C8H10ClNO3 (P-1): calculated and measured properties

Volume. In the lab it is 10.06 Å³/atom (223 K, diffraction). Calculations give 9.43 Å³/atom with r²SCAN+rVV10.